When unstrained TlCl (CsCl structure, Pm-3m) is measured, the smallest direct gap is 3.41 eV (4.2 K, X6+ to X6-). GW (G₀W₀@r²SCAN) gives rock-salt TlCl (Fm-3m) (+2% biaxial strain in the (110) plane, other dimensions held) a calculated smallest direct gap of 3.948 eV.
DFT-LDA gives Cd$_2$MgSSe$_2$ (P3m1) (remark: doubtful: the gap is so narrow that the bands may be crossed or inverted) a calculated smallest direct gap of 0.661 eV.
WC predicts that AlFeH$_6$Na (P312) has a calculated smallest direct gap of 1.041 eV.
SCAN0 predicts that Na2ZnSiTe4 (I-4) has a calculated smallest direct gap of 3.535 eV.
HSE06+D3(BJ) gives O$_5$Sc$_2$Se (Aem2) a calculated smallest direct gap of 5.169 eV.
rVV10 gives SiTe (Cm) a calculated smallest direct gap of 0.380 eV.
evGW0@PBEsol gives BiCs$_2$I$_6$In (Fm$\bar{3}$m) ((111) in-plane biaxial strain of +1.5%) a calculated smallest direct gap of 1.026 eV.
DFT-LDA gives C4Br6 (R-3m) (at 4.5 GPa) a calculated smallest direct gap of 2.246 eV.
Experiment gives Li3O4P (γ, Pnma) a band gap of 8.0 eV (single crystal). HSE06 hybrid DFT predicts that Li$_3$O$_4$P (I$\bar{4}$2m) has a calculated smallest direct gap of 8.671 eV.
Experimentally, GaP0.2As0.8 (alloy, F-43m) has a band gap of 1.65 eV (300 K, direct, electroreflectance). r2SCAN meta-GGA predicts that ordered GaP$_{0.2}$As$_{0.8}$ (Imm2) has a calculated smallest direct gap of 1.177 eV.
HSE06 hybrid DFT gives Na$_2$Ni$_3$O$_4$ (Immm) a calculated smallest direct gap of 2.961 eV.
In the lab, C2H8CdI2N4S2 (P21/c) shows an optical gap of 3.83 eV (ultraviolet cut-off of the transmission spectrum). rVV10 gives C2H8CdI2N4S2 (P21/c) a calculated smallest direct gap of 2.887 eV.